| formula | space group | case | method | result | experimental value |
|---|---|---|---|---|---|
| Bi4InTe7 | P-3m1, No. 164 | - | r2SCAN+rVV10 | shear modulus 16 GPa; Young's modulus 41 GPa | - |
| AgCuVO4 | Pnma, No. 62 | - | r2SCAN+U | largest atomic moment 0.64 μB; magnetisation 0.00 T; lead of parallel spins over the best other order -27 meV per magnetic atom | ordered moment = 0.13 μB (for Cu, 0.13 K, neutron powder diffraction) |
| Ca2RhIrO6 | P2_1/c, No. 14 | - | DFT (r2SCAN) | density 6.89 g/cm³; energy above competing phases 25 meV/atom; cohesive energy 5.26 eV/atom; states at Fermi level 0.23 per eV per atom | - |
| (102) Pd4Se surface | P-42_1c, No. 114 | - | r2SCAN+rVV10 | work function 5.01 eV | - |
| Mg2HfN2 | P-3m1, No. 164 | - | r2SCAN+rVV10 | shear modulus 71 GPa; Young's modulus 180 GPa | - |
| MgMnF5 | C2/c, No. 15 | - | r2SCAN+rVV10 | density 3.47 g/cm³; energy above competing phases 101 meV/atom; cohesive energy 4.58 eV/atom | - |
| dihafnium selenide (Hf2Se) | P6_3/mmc, No. 194 | (0001) facet | r2SCAN+rVV10 | work function 4.97 eV | - |
| indium gallium zinc oxide (ZnInGaO4) | R3m, No. 160 | - | DFT (r2SCAN) | electron mass in the lightest direction 0.23 mₑ; electron mass in the heaviest direction 0.24 mₑ; electrons' distance to the next band at their edge 3.19 eV; electrons' least distance to the next band, among the states near their edge 3.01 eV; distance from the electrons' edge to the other spin's 0.00 eV; hole mass in the lightest direction 1.56 mₑ | ZnInGaO4 (R-3m): electron mass = 0.2 m_e (Seebeck coefficient against carrier density) |